{"compound": "antimony trisulfide (Sb₂S₃)", "space_group": "C2/m, monoclinic", "method": "r²SCAN+D3(BJ)", "lowest zone-centre optic mode frequency (negative when imaginary) [cm^-1]": 37.90, "mean electronic dielectric constant ε_∞": 9.448, "orientationally averaged refractive index in the long-wavelength limit": 3.074, "experiment": "Sb2S3 (Pnma): refractive index = 3.308 (at 1550 nm, crystalline state, ellipsometry); Sb2S3 (phase not stated): electronic permittivity = 9.5 (single crystal, along c, 90 K, far-infrared reflectivity)"}
{"compound": "ZrPdPb₂", "space_group": "P4/nmm, tetragonal", "method": "LAK", "average DOS within approximately ±0.2 eV of the Fermi level [states/eV per atom]": 0.431}
{"compound": "Cu₂SiP₂", "space_group": "Pmmm, orthorhombic", "system": "under 10 GPa pressure", "method": "DFT (PBE)", "volume per atom [Å³/atom]": 14.1}
{"compound": "ZrTi3O8", "space_group": "P-4m2", "method": "r2SCAN meta-GGA", "electron effective mass m* [m₀]": 0.74}
{"compound": "alpha-quartz silica", "system": "(0001)-plane biaxial strain: +1%", "method": "non-SCC DFTB (tight binding)", "volume per atom [Å³/atom]": 12.5, "experiment": "unstrained SiO2 (P3121): volume = 12.56 Å³/atom (diffraction)"}
{"compound": "K₂HgO₂", "space_group": "I4/mmm, tetragonal", "system": "under uniaxial strain of +0.5% in the [110] direction", "method": "DFT (PBEsol)", "⟨ε_⊥⟩ [%]": -0.074}
{"compound": "CoNi₃Si₂", "space_group": "P2₁/m, monoclinic", "system": "(001)-plane biaxial strain: +2.4%", "method": "DFT (PBEsol)", "longest Si bond length in the first coordination shell [angstrom]": 2.827, "strain component in the direction normal to (001) [%]": -2.049}
{"compound": "GaAl₂NP₂", "space_group": "Imm2, orthorhombic", "method": "PET-OMAD-S (machine-learned potential)", "Hill shear modulus [GPa]": 54.45, "Young's modulus E in the Hill approximation [GPa]": 138.3, "ν_VRH": 0.270, "empirically estimated Vickers hardness [GPa]": 8.222, "polycrystalline longitudinal elastic wave velocity v_l [km/s]": 7.221, "polycrystalline shear wave velocity [km/s]": 4.056}
{"compound": "GeSi₄C₄Sn", "space_group": "Imm2, orthorhombic", "system": "+2% biaxial (001) strain at constant perpendicular cell length", "method": "MACE-MPA-0 (machine-learned potential)", "ΔE vs. the undeformed cell [meV atom⁻¹]": 9.651, "mean biaxial stress (tension positive) [GPa]": 5.574}
{"compound": "SiC", "space_group": "Imm2", "method": "DFT (PBEsol)", "remark": "doubtful", "average DOS within approximately ±0.2 eV of the Fermi level [states/eV per atom]": 0.233}
{"compound": "Bi₄P₂Te₅Se", "space_group": "P3m1, trigonal", "method": "optB88-vdW", "volume per atom [Å³/atom]": 31.2}
{"compound": "Fe₃Co₇", "space_group": "Amm2, orthorhombic", "system": "(001)-plane biaxial strain: -1%", "method": "DFT (PBEsol)", "net magnetic moment μ [μB per atom]": 1.73}